| formula | symmetry | system | method | remark | result | observed |
|---|---|---|---|---|---|---|
| MgNiCo4O8 | F-43m | - | SCAN | - | average DOS within approximately ±0.4 eV of the Fermi level 0.273 states/eV per atom; near-E<sub>F</sub> spin polarization -99.97 %; maximum atom-resolved spin moment 1.569 Bohr magnetons | - |
| Cs<sub>2</sub>RbI<sub>3</sub> (cesium rubidium iodide) | I4/mmm, #139 | +3% axial strain along [001] at fixed cross-section | DFT-PBEsol | - | average nearest-neighbor distance ⟨d<sub>NN</sub>⟩ 3.775 Å; shortest Rb–neighbor distance in the first coordination shell 3.775 Å; longest Rb bond length in the first coordination shell 3.793 Å | - |
| RbCoZrF<sub>7</sub> (rubidium cobalt zirconium fluoride) | Cmcm, #63 | - | PBE+U | - | length of lattice vector a 6.591 Å; b 10.98 Å; c lattice constant 8.307 Å | - |
| Ru-Co-Al compound Ru<sub>3</sub>Co<sub>2</sub>Al<sub>5</sub> | P2/m, #10 | +1.5% axial strain along [100] at fixed cross-section | SevenNet-0 (machine-learned potential) | - | E<sub>strained</sub> − E<sub>unstrained</sub> 2.332 meV atom⁻¹; σ<sub>uniaxial</sub> (tensile > 0) 3.768 GPa | - |
| LiCaSb (lithium calcium antimonide) | P4/nmm, #129 | +3% biaxial strain in (001), no Poisson relaxation | DFT-PBEsol | - | lowest optical-branch frequency at the BZ center (negative for an imaginary mode) 76.27 cm-1 | - |
| Ga<sub>2</sub>AlInN<sub>2</sub>As<sub>2</sub> | P3m1, #156 | - | DFT-PBE | - | average DOS within approximately ±0.2 eV of the Fermi level 0.188 states/eV per atom | - |
| hexagonal diamond silicon | - | - | MACE-MPA-0 (machine-learned potential) | - | cell volume per atom 21 A^3/atom | Si (Fd-3m): volume 20.02 Å³/atom (298 K, diffraction) |
| Ca<sub>2</sub>F<sub>3</sub>Cl | R3m, #160 | - | DFT (r2SCAN) | - | effective mass of electrons 0.62 m0 | - |
| CoAuSi<sub>2</sub> (cobalt gold silicide) | Pmn2<sub>1</sub>, #31 | - | DFT-PBE | - | average DOS within approximately ±0.2 eV of the Fermi level 0.374 states/eV per atom | - |
| Hf<sub>3</sub>ZrSe<sub>8</sub> (hafnium zirconium selenide) | Amm2, #38 | - | AM05 | doubtful: the gap is so narrow that the bands may be crossed or inverted | calculated energy band gap 0.1 eV | - |
| Sb8Se3Te | P3m1 | on the lattice of Bi8Se3Te | DFT-PBE | doubtful | average DOS within approximately ±0.4 eV of the Fermi level 0.473 states/eV per atom | - |
| In2GaAs3 | P63mc | +1% biaxial strain in the (0001) plane | PET-MAD-S 1.6 (machine-learned potential) | - | E<sub>strained</sub> − E<sub>unstrained</sub> 2.131 meV atom⁻¹; average in-plane normal stress (+ tensile, − compressive) 1.237 GPa | - |
| Li2VSe2 | P-4m2 | P-4m2 order with 67% unlike pairs | DFT-PBEsol | - | cell volume per atom 21 A^3/atom | - |
| CsAlSeTe | Fmmm, #69 | ε_[010] = -1.5%, uniaxial | DFT-PBE | - | longest Cs bond length in the first coordination shell 3.907 Å; average transverse strain 0.344 % | - |
| Sr<sub>3</sub>IrFeO<sub>6</sub> (strontium iridium iron oxide) | R-3c, #167 | - | DFT (r2SCAN) | - | net magnetic moment μ 0.0 μ_B/atom | - |
| Bi<sub>3</sub>AlO<sub>6</sub> (bismuth aluminum oxide) | R3, #146 | - | rSCAN | doubtful: it includes the strain energy of another functional's geometry | formation energy -1.6 eV atom⁻¹ | - |
| chromium disilicide | P6<sub>4</sub>22, #181 | - | DFT-PBEsol | - | calculated energy band gap 0.3 eV | band gap 0.35 eV (C40 hexagonal, indirect) |
| Mo<sub>4</sub>SeTe<sub>7</sub> | P3m1, #156 | ε_[1-100] = -0.5%, uniaxial | DFT-PBEsol | doubtful: the k-points may have missed a band edge, or a crossing of bands | effective mass of electrons 0.82 m0 | - |
| NiSn3P4 | I-42m | at 4 GPa | DFT-PBEsol | doubtful | average DOS within approximately ±0.2 eV of the Fermi level 0.073 states/eV per atom | - |
| MnMoN<sub>2</sub> (manganese molybdenum nitride) | P6<sub>3</sub>/mmc, #194 | - | revPBE | - | net magnetic moment μ 0.6 μ_B/atom | - |
| Hf3P2S3 | P-62m | +1.2% uniaxial strain along [11-20] | DFT-PBEsol | - | cell volume per atom 19 A^3/atom | - |
| rock-salt lead(II) selenide | Fm-3m, #225 | ε_[111] = -3%, uniaxial | GW (G₀W₀@PBE) | - | calculated energy band gap 0.3 eV | unstrained PbSe (rocksalt, Fm-3m): band gap 0.26 eV (direct) |
| GeSi<sub>5</sub>C<sub>5</sub>Sn | Pm, #6 | ε<sub>biax</sub> = -1% in the (001) plane | DFT-PBEsol | - | cell volume per atom 12 A^3/atom | - |
| CuAu-ordered GaAlN<sub>2</sub> | - | - | DFT-PBE | without LO-TO splitting | maximum zone-center phonon frequency (no LO-TO splitting) 671 cm-1 | - |